Within SevenNet-l3i5 (machine-learned potential), Cu1 Li1 Na2 Se2 (#187) ((0001) biaxial strain, ε$_{∥}$ = +1%, ε$_{⊥}$ = 0) (remark: without LO-TO splitting) is found to have an ω$_{max}$(Γ) of 408 cm^-1.
Al2AsP (P-4m2) (-1.5% uniaxial strain along [110], other dimensions held) was studied in GGA-PBE (remark: without LO-TO splitting), where its ω$_{max}$(Γ) equals 412 cm^-1.
Within GGA-PBE, CoIr2Si6 (I4/mmm) (remark: without LO-TO splitting) is found to have an ω$_{max}$(Γ) of 385 cm^-1.
Within DFT-LDA, rhombohedral antimony(III) selenide (remark: without LO-TO splitting) is found to have an ω$_{max}$(Γ) of 207 cm^-1. Measurements on Sb2Se3 (orthorhombic Pbnm, Pnma) find a highest zone-centre phonon of 213.3 cm⁻¹ (single crystal, Raman spectroscopy).
Within GGA-PBE, Sc2In3Al3N8 (Cmm2) (remark: without LO-TO splitting) is found to have an ω$_{max}$(Γ) of 675 cm^-1.
Within DFT-LDA, Ga1 In1 Se2 (#160) (at 2 GPa) (remark: without LO-TO splitting) is found to have an ω$_{max}$(Γ) of 281 cm^-1.
magnesite (MgCO3) (R-3c) (at 5 GPa) was studied in MACE-MPA-0 (machine-learned potential) (remark: without LO-TO splitting), where its ω$_{max}$(Γ) equals 1430 cm^-1. Experiment gives MgCO3 (R-3c) at ambient pressure a highest zone-centre phonon of 1446 cm⁻¹ (single crystal, Raman).
WC-type molybdenum mononitride (+2% [1-100] uniaxial strain) was studied in r²SCAN (remark: without LO-TO splitting), where its ω$_{max}$(Γ) equals 494 cm^-1.